Calculated properties

Sc4InN2S in No. 187, on the lattice of Sc4InC2S by r2SCAN (remark: doubtful) → intrinsic resistivity at 300 K 39 uOhm cm
graphite (C) in No. 194, +2% uniaxial strain along [1-100] by rVV10 (remark: doubtful; without LO-TO splitting) → highest-frequency Γ mode without LO–TO splitting 1542 cm-1; vs experimental value: unstrained C (P63/mmc): highest zone-centre phonon 1338 cm⁻¹ (polycrystal, UV Raman)
Mg2SiS4 in No. 227 by PBEsol (remark: doubtful) → static dielectric constant ε0 12
BaCaAu2Ag2 in P-3m1 by HSE06 → atomic volume 26 Å3/atom
Ni5Ag in P4/mmm, on the lattice of Pd5Ag by LDA (VWN) (remark: doubtful: a control may not isolate what it is meant to, or may not be quite as described) → density of states within about 0.2 eV of the Fermi energy 1.797 states/eV per atom, degree of spin polarisation around EF -78.19 %, maximum spin magnetic moment on a single atom 0.711 μB
Lu2BiSbO6 in No. 146, +0.5% biaxial strain in the (0001) plane by HSE06 → theoretical energy gap 4.0 eV
IrPdCuGa in No. 216, +2% biaxial strain in the (001) plane by HSE06 (remark: without LO-TO splitting) → highest-frequency Γ mode without LO–TO splitting 209 cm-1
Cu2Al in No. 225 by r2SCAN → density of states within about 0.2 eV of the Fermi energy 0.374 states/eV per atom, mean carrier speed at the Fermi energy 11.52 10⁵ m/s, Drude plasma energy ħω_p averaged over directions 9.560 eV, ρ × λ (directional average) 6.425 10⁻¹⁶ Ω m²
Ba2ScTaO6 in No. 123 by WC → atomic volume 14 Å3/atom
La2AlInO6 in R-3 by r2SCAN+D4 → ΔHf -3.2 eV/atom
half-Heusler ZrIrSb by PET-OMat-S+D3(BJ) (machine-learned potential) → arithmetic mean of the Voigt and Reuss shear moduli 69.47 GPa, polycrystalline Young's modulus (Hill) 181.8 GPa, C11 243.7 GPa, C12 115.3 GPa, C44 73.24 GPa, VRH Poisson's ratio 0.308
AlPS4 in No. 82, -1% biaxial strain in the (001) plane by r2SCAN+D4 → strain-induced change in total energy 0.374 meV per atom, average in-plane stress (σxx + σyy)/2 (tensile > 0) -0.238 GPa
CaRh3SnGe in No. 187 by r2SCAN → Γ-point frequency of the computational cell's topmost phonon branch 303.9 cm-1
zinc-blende ZnS, +1% biaxial strain in the (110) plane by HSE06 → theoretical smallest direct gap 3.265 eV; vs experimental value: unstrained ZnS (β, F-43m): band gap 3.6 eV (0 K)
BaMgSbF in No. 129 by r2SCAN → atomic volume 26 Å3/atom
CdHg5Te6 in No. 157 by SevenNet-l3i5 (machine-learned potential) → atomic volume 37 Å3/atom
Ga3AlN3P in P3m1 by PBEsol (remark: doubtful) → intrinsic resistivity at 300 K 31 uOhm cm
Sn2PtSSe5 in P3m1, at 4 GPa by HISS → theoretical smallest direct gap 1.813 eV
IrSi2 in I4/mcm by HSE06 → density of states within about 0.2 eV of the Fermi energy 0.243 states/eV per atom, arithmetic mean of the Voigt and Reuss shear moduli 94.32 GPa, polycrystalline Young's modulus (Hill) 248.5 GPa, C11 417.6 GPa, C12 142.2 GPa, C13 114.0 GPa
LuIrCoIn in F-43m by HSE06 → ΔHf -0.4 eV/atom
Cu2HgSiSeTe3 in No. 8, -2.4% uniaxial strain along [100] by r2SCAN → lattice constant a 8.352 Å, unit-cell parameter b 8.579 Å, lattice parameter c 7.176 Å, mass density 6.439 g/cm3, ⟨dNN⟩ 2.485 Å, min. Cu–1NN distance 2.420 Å
LiSr2NSe in No. 123 by r2SCAN → atomic volume 22 Å3/atom
SrZn2P2 in No. 164, at 12 GPa by LDA → theoretical smallest direct gap 1.112 eV; vs experimental value: SrZn2P2 (P-3m1) at ambient pressure: smallest direct gap 1.89 eV (powder, diffuse reflectance)
InAlSe3 in No. 9 by r2SCAN (remark: doubtful) → harmonic average of the effective mass of holes over crystal directions 0.514 m0
LuZr3 in No. 25 by r2SCAN+D3(BJ) → atomic volume 24 Å3/atom
Mn3PdC in No. 221 by HSE06 (remark: not the ground state) → density of states within about 0.2 eV of the Fermi energy 0.340 states/eV per atom, degree of spin polarisation around EF -4.05 %, maximum spin magnetic moment on a single atom 3.868 μB
BaAu2Ga in No. 166 by AM05 → atomic volume 25 Å3/atom
RuRhAl2 in P4/mmm by BEEF-vdW (remark: without LO-TO splitting) → highest-frequency Γ mode without LO–TO splitting 338 cm-1
Hf2TiAg in No. 123 by r2SCAN → ρλ figure of merit for basal-plane transport 14.07 10⁻¹⁶ Ω m², ρλ along the c-axis 23.37 10⁻¹⁶ Ω m²
ZrSn2Se6 in C2/m by HSE06+D3(BJ) → atomic volume 25 Å3/atom
Sc2TiO in P63/mmc by HSE06 (remark: without LO-TO splitting) → highest-frequency Γ mode without LO–TO splitting 379 cm-1
CuV2O6 in No. 2, +1% uniaxial strain along [001] by r2SCAN → theoretical energy gap 1.4 eV